Computed values

Formula	Symmetry	Case	Method	Remark	Average volume per atom [Å^3/atom]	experiment
Li3Au8 intermetallic	#12	-	PBEsol	-	16.0	-
LaSiBi2	#123	-	MS-PBEl	-	27.4	-
NaCu2LaAs2 (sodium copper lanthanum arsenide)	#164	-	PBEsol	-	20.0	-
HfPdSi (hafnium palladium silicide)	#62	ε_biax = -3% in the (001) plane	r2SCAN	-	15.4	unstrained HfPdSi (Pnma): volume = 16.05 Å³/atom (diffraction)
Hf4ZrRh intermetallic	#123	+1% uniaxial deformation along [001]	PBEsol	-	20.0	-
Ga4PBi3	P-43m	-	LDA	-	27.6	-
Nb3Si2 (niobium silicide)	#127	ε_biax = -1.6% in the (100) plane	r2SCAN	-	15.5	-
orthorhombic tungsten phosphide	-	+1.5% uniaxial deformation along [010]	PET-OMAD-S (machine-learned potential)	-	14.4	unstrained WP (Pnma): volume = 14.39 Å³/atom (diffraction)
Cs2GeCl5Br	#107	-	r2SCAN	-	31.4	-
Hf3S5Te	#156	-	rev-vdW-DF2	-	23.2	-
Sr2CaMgCl8	Pmmm	-	HSE06	-	29.5	-
Rb2LiAuH6 (rubidium lithium gold hydride)	#139	-	r2SCAN	-	15.9	-
BaSrAu3Al4As	#25	-	HSE06	-	22.1	-
CsK2MnS4	I-42m	-	PBEsol	-	31.2	-
Hf3Si3N8	#5	ε_biax = +0.5% in the (001) plane	r2SCAN	-	11.7	-
C16H4F6P2Se2	#2	-	PET-OMAD-S+D3(BJ) (machine-learned potential)	doubtful: it relaxed to a cell whose proportions differ from the given one's by over 8%	12.2	-
AlW3 intermetallic	#71	-	r2SCAN	-	15.6	-
Mg2Sc2Pt3 intermetallic	#166	ε_biax = -1.5% in the (0001) plane	r2SCAN	-	18.3	-
CaGaP2O8	#12	-	MACE-MPA-0 (machine-learned potential)	-	12.7	-
In2SnI4 (indium tin iodide)	#12	-	PET-OMat-S (machine-learned potential)	-	46.9	-
HfTaNbWSi2	Amm2	-	r2SCAN	-	16.2	-
WSeTe	#164	ordering with C2/m symmetry, 10% of pairs unlike	PET-OMAD-S+D3(BJ) (machine-learned potential)	-	20.9	-
Ba2ScBiN6 (barium scandium bismuth nitride)	#123	-	r²SCAN+SOC	-	16.1	-
C2Cl4N3P	#63	at p = 0.5 GPa	r²SCAN+rVV10	-	18.3	-